cobalt zinc nitride Co12Zn4N3 (space group No. 229); r2SCAN; largest site-resolved magnetic moment: 1.54 Bohr magnetons; J_s: 0.87 T; absolute spin polarisation at the Fermi level: 32 %; energy of the lowest non-ferromagnetic order relative to the ferromagnetic state: 44 meV per magnetic atom
GdTiB2O6 (space group No. 2); r2SCAN+U (remark: the magnetic order is undecided); largest site-resolved magnetic moment: 6.87 Bohr magnetons; J_s: 0.00 T; energy of the lowest non-ferromagnetic order relative to the ferromagnetic state: -2 meV per magnetic atom
Ca3Re5O20 (space group I-4); r2SCAN (remark: the magnetic order is undecided); largest site-resolved magnetic moment: 0.14 Bohr magnetons; J_s: 0.03 T; absolute spin polarisation at the Fermi level: 99 %
intermetallic Ti8Ta17W7 (space group No. 225); r2SCAN; largest site-resolved magnetic moment: 0.83 Bohr magnetons; J_s: 0.14 T; absolute spin polarisation at the Fermi level: 7 %
intermetallic K3Pd8Hg (space group No. 8); r2SCAN (remark: the magnetic order is undecided); largest site-resolved magnetic moment: 0.12 Bohr magnetons; J_s: 0.02 T; absolute spin polarisation at the Fermi level: 15 %; energy of the lowest non-ferromagnetic order relative to the ferromagnetic state: 1 meV per magnetic atom
Y7Ir16O48B (space group No. 157); r2SCAN (remark: the magnetic order is undecided); largest site-resolved magnetic moment: 0.64 Bohr magnetons; J_s: 0.09 T; energy of the lowest non-ferromagnetic order relative to the ferromagnetic state: -2 meV per magnetic atom
chromium rhodium oxide CrRhO3 (space group No. 155); HSE06; largest site-resolved magnetic moment: 2.45 Bohr magnetons; J_s: 0.00 T; energy of the lowest non-ferromagnetic order relative to the ferromagnetic state: -6 meV per magnetic atom
tantalum molybdenum oxide TaMoO4 (space group No. 113); HSE06; largest site-resolved magnetic moment: 1.56 Bohr magnetons; J_s: 0.00 T
calcium cobalt molybdenum oxide Ca2CoMoO6 (space group No. 14); r2SCAN+U; largest site-resolved magnetic moment: 2.60 Bohr magnetons; J_s: 0.00 T; energy of the lowest non-ferromagnetic order relative to the ferromagnetic state: -11 meV per magnetic atom
niobium molybdenum selenide NbMo6Se8 (space group No. 1); PBEsol (remark: the magnetic order is undecided); largest site-resolved magnetic moment: 0.19 Bohr magnetons; J_s: 0.00 T; absolute spin polarisation at the Fermi level: 0.00 %; energy of the lowest non-ferromagnetic order relative to the ferromagnetic state: -1 meV per magnetic atom
intermetallic Mn2Ga5 (space group No. 127); r2SCAN (remark: the magnetic order is undecided); largest site-resolved magnetic moment: 2.87 Bohr magnetons; J_s: 0.58 T; absolute spin polarisation at the Fermi level: 27 %; energy of the lowest non-ferromagnetic order relative to the ferromagnetic state: 1 meV per magnetic atom [measured: ordered moment 1.777 μB (for Mn, neutron diffraction), saturation moment per atom 0.3871 μB (magnetisation measurement)]
indium vanadium chloride InV2Cl6 (space group No. 10); r2SCAN+rVV10; largest site-resolved magnetic moment: 2.40 Bohr magnetons; J_s: 0.00 T; energy of the lowest non-ferromagnetic order relative to the ferromagnetic state: -13 meV per magnetic atom